Calculated properties

1. trigonal ordered Si0.5Ge0.5 (P3m1, #156), Co-on-Si substitution (site 1 of 3), 1 of 12 replaced: PBE unit cell dimension a 3.969 angstrom, lattice parameter c 9.595 angstrom, avg. dopant–NN distance (4 neighbors) 2.291 angstrom, atomic volume change ΔΩ/Ω_0 -1.229 %
2. trigonal TiHf2CN2 (P-3m1, #164): PET-OMat-S (machine-learned potential) atomic volume 11.3 Å^3/atom
3. (10-10)-oriented 4H-zinc monoselenide surface, 6.9 Å thick: HSE06@PBE conduction band minimum below the vacuum level 3.72 eV; vs measured: ZnSe (F-43m): electron affinity 4.09 eV (300 K)
4. SnSi2N4 (P21/m), (010) surface, 7.6 Å film: r2SCAN specific surface energy 2.14 J/m²
5. Co2Al3 (C2/m), (100) surface, 3.7 Å film: EAM (force field) specific surface energy 1.48 J/m²
6. tetragonal ordered Mg0.5Zn0.5O (P4/mmm, #123), neutral F interstitial, calculated in a cell of 32 atoms: WC calculated widest gap in the density of states around E_F 1.029 eV, calculated energy gap between occupied and unoccupied states 0.634 eV; vs measured: Mg0.5Zn0.5O (alloy): band gap 4.5 eV (film)
7. M'-YTaO4 (P2/c), (010) surface, 5.5 Å film: HSE06@PBE conduction band minimum below the vacuum level 2.31 eV
8. (11-20)-oriented rhombohedral ordered HgS0.5Te0.5 surface (R3m, #160), 4.4 Å thick: r2SCAN conduction band minimum below the vacuum level 3.94 eV
9. cubic Al4Ru3Ni (Im-3m, #229), Pt-on-Ni substitution, 1 of 4 replaced: r2SCAN energy of substitution -1.08 eV
10. rhombohedral ordered Si0.5Sn0.5 (R-3m, #166), Al-on-Si substitution, 1 of 14 replaced: PBEsol unit cell dimension a 4.240 angstrom, lattice parameter c 20.86 angstrom, avg. dopant–NN distance (4 neighbors) 2.586 angstrom, atomic volume change ΔΩ/Ω_0 0.733 %
11. hexagonal SiC (carborundum) (P63/mmc, #194), (10-10) surface plane, 7.4 Å thick: non-SCC DFTB (tight binding) specific surface energy 1.45 J/m²; vs measured: SiC (hexagonal, P63mc): mean surface energy 3 J/m²
12. hexagonal AgLa3GeS7 (P63, #173), neutral vacant La site, pure-element reservoirs, 24-atom supercell: rSCAN (remark: doubtful: it includes the strain energy of another functional's geometry) defect formation enthalpy ΔH_f 9.15 eV
13. Ga3Te2Se, 2D slab: HSE06+D3(BJ) (remark: doubtful) conduction band minimum below the vacuum level 3.50 eV
14. (001)-oriented rock-salt zinc monoxide surface, 10.7 Å thick: PBE conduction band minimum below the vacuum level 4.25 eV; vs measured: ZnO (P63mc): electron affinity 4.35 eV (approximate)
15. In5Ga2AlSb8 (Amm2), Mg substituting for Ga, 1 in 4: PBE+D3 (remark: doubtful: it includes the strain energy of another functional's geometry) energy of substitution 0.12 eV
16. trigonal Ga6P5N (P31m, #157): PET-OMat-S (machine-learned potential) v_L (polycrystal) 6.053 km/s, aggregate shear-wave velocity V_S 3.566 km/s, Debye temperature (elastic) 440.4 K
17. monoclinic ordered In0.25Ga0.25Al0.5N (Cm, #8), Ge-on-Al substitution (site 2 of 4), 1 of 8 replaced: LDA (remark: doubtful: it includes the strain energy of another functional's geometry) energy of substitution 3.89 eV
18. Al6Te2SSe3, 2D slab: HSEsol calculated widest gap in the density of states around E_F 2.608 eV, calculated energy gap between occupied and unoccupied states 2.608 eV
19. rhombohedral Sb2SeTe2 (R3m, #160), 2D slab, layer count 3: PBE+D3(BJ) calculated bandgap energy 0.15 eV; vs measured: bulk Sb2SeTe2 (alloy, R-3m): band gap 0.24 eV (300 K, infrared transmission)
20. Ge3Si (P2/m), As substituting for Ge (next to 3 Ge and 1 Si), 1 in 24: PBE energy of substitution 0.39 eV
21. sylvanite AgAuTe4, neutral H interstitial, calculated in a cell of 24 atoms: PBEsol calculated energy gap between occupied and unoccupied states 0.000 eV
22. SnSeS (P1), sheet, 2 layers: MACE-MPA-0+D3(BJ) (machine-learned potential) energy of cleavage 0.37 J/m²
23. (100)-oriented monoclinic ordered Mg0.8Zn0.2O surface (C2/m, #12), 4.3 Å thick: PBEsol conduction band minimum below the vacuum level 3.91 eV
24. BaBrI, sheet: PBEsol unit cell dimension a 4.976 angstrom, thickness between the outermost atoms 3.294 angstrom